DFT results

tetragonal Cs5CoSO2 (P4/mmm) / MS1 / formation energy -1.09 eV/atom
triclinic C2H7N3S2 (P-1) / r2SCAN+rVV10 (remark: doubtful) / hole eff. mass (directional harmonic avg.) 4.538 m₀
monoclinic KLiCdSe2 (C2/m) / r²SCAN / volume per atom 28.1 Å^3/atom
Pb2TiBiSe6 (R-3), -1% biaxial strain in the (0001) plane / r²SCAN / electronic DOS in a window of about ±0.2 eV centered on the Fermi energy 0.489 states/eV per atom / energy difference ΔE with respect to the unstrained lattice 0.819 meV atom⁻¹ / ⟨σ_∥⟩ (tension positive) -0.467 GPa
tetragonal TaRh (P4/nmm) / PET-OMat-S (machine-learned potential) / formation energy -0.42 eV/atom
LaLu2TaO7 (Cmcm), +1.5% biaxial strain in the (001) plane, other dimensions held / HSE / calculated electronic band gap 5.10 eV
rhombohedral MgLa2SiO6 (R-3), -2.4% biaxial strain in the (0001) plane / GGA-PBEsol / hole eff. mass (directional harmonic avg.) 1.708 m₀ / energy difference ΔE with respect to the unstrained lattice 15.59 meV atom⁻¹ / ⟨σ_∥⟩ (tension positive) -9.531 GPa
tetragonal Ir5CoAl4 (P4/mmm), -0.5% biaxial strain in the (001) plane / MACE-MPA-0 (machine-learned potential) / volume per atom 13.5 Å^3/atom
trigonal SrTa2O6 (P-31m), +1.2% biaxial strain in the (10-10) plane / HSE (remark: doubtful) / electron band mass 1.44 m₀
CrRh (Pmma) / r²SCAN / volume per atom 12.6 Å^3/atom
trigonal In2Pb7 (P-31m), on the lattice of In2Sn7 / WC / electronic DOS in a window of about ±0.2 eV centered on the Fermi energy 0.404 states/eV per atom
monoclinic SnGeSTe (Pm), +3% uniaxial strain along [010], other dimensions held / rev-vdW-DF2 / electron band mass 0.24 m₀
triclinic C3H5N9 (P-1), -1.5% biaxial strain in the (001) plane / HSEsol / calculated electronic band gap 4.59 eV
rhombohedral IrAgNi2Al4 (R-3m) / GGA-PBEsol / calculated electronic band gap 0.00 eV
orthorhombic Mo3PtB4 (Pmmm) / PET-OMat-S (machine-learned potential) (remark: without LO-TO splitting) / highest Γ-point phonon frequency 768 cm-1
monoclinic CuPd3Au2Sn8 (Pm) / r²SCAN / volume per atom 21.8 Å^3/atom
CSe2 (P42/mnm), at 2 GPa / r2SCAN+rVV10 / electron band mass 0.69 m₀
rhombohedral Ta3Mo4 (R3m) / EAM (force field) / isotropic shear modulus μ (Hill approximation) 96.69 GPa / Young's modulus (Voigt–Reuss–Hill average) 254.9 GPa / E − E(I4/mmm) -24.04 meV atom⁻¹ / Poisson's ratio (Voigt–Reuss–Hill average) 0.318 / longitudinal acoustic velocity (polycrystalline average) 5.216 km/s / speed of sound (shear waves, polycrystal) 2.695 km/s
orthorhombic Ni4SiGe (Pmn2_1) / GGA-PBEsol / formation energy -0.49 eV/atom
monoclinic CuHgF5 (C2/m) / GGA-PBEsol / formation energy -1.35 eV/atom
triclinic CuV2O6 (P-1) / HISS / largest on-site spin moment 0.800 μB; vs experiment: ordered moment = 0.72 μB (triclinic, for Cu, 0 K, powder neutron diffraction with NMR extrapolation)
triclinic Ag2Mo2O7 / r²SCAN (remark: doubtful) / hole eff. mass (directional harmonic avg.) 1.958 m₀
monoclinic IrHgO4 (P2/m) / GGA-PBEsol (remark: without LO-TO splitting) / highest Γ-point phonon frequency 609 cm-1
rhombohedral Zr3TaCr8 (R3m) / OFR2 (remark: doubtful: it includes the strain energy of another functional's geometry) / formation energy -0.01 eV/atom